* Rh6TiHf [P4/mmm, tetragonal]: r2SCAN meta-GGA V/N 14.5 Å³/atom
* Sc2PN [P4/mmm, tetragonal], at p = 3 GPa: r2SCAN meta-GGA V/N 14.9 Å³/atom
* Po3TeSe8 [P2/m]: PET-MAD-S 1.6+D3(BJ) (machine-learned potential) V/N 29.0 Å³/atom
* Ag2MgGeS4 [P-42m, tetragonal]: r2SCAN0 V/N 22.2 Å³/atom
* HgAg2GeS3Te [Cm, monoclinic], -1.5% (001) biaxial strain: r2SCAN meta-GGA V/N 24.7 Å³/atom
* HgAg2GeTe4 [I-4, tetragonal], +0.75% (001) biaxial strain: DFT (PBEsol) V/N 31.4 Å³/atom
* infinite-layer CuCaO2, -1% [100] uniaxial strain: r2SCAN meta-GGA V/N 11.6 Å³/atom
* PdAuSn [I4mm]: r2SCAN meta-GGA V/N 18.3 Å³/atom
* GaAl2Sb3 [R3, rhombohedral]: DFT (PBEsol) V/N 28.9 Å³/atom
* YPd4CuGa2 [P4/mmm]: r2SCAN+SOC V/N 15.7 Å³/atom
* PdBaGe3 [Fmm2, orthorhombic]: BLYP V/N 24.2 Å³/atom
* CsVCl6 [R-3]: PET-OMAD-S (machine-learned potential) V/N 26.5 Å³/atom
* Ti3Ba2O8 [C2/m, monoclinic]: SevenNet-l3i5 (machine-learned potential) V/N 14.9 Å³/atom
* ZnPt3 [I4/mmm, tetragonal]: r2SCAN-L V/N 15.3 Å³/atom; vs experiment: ZnPt3 (Pm-3m): volume = 14.75 Å³/atom (diffraction)
* Al2InP3 [Imm2, orthorhombic], at p = 3 GPa: r2SCAN meta-GGA V/N 21.3 Å³/atom
* MgLaYAl [F-43m]: r2SCAN meta-GGA V/N 27.1 Å³/atom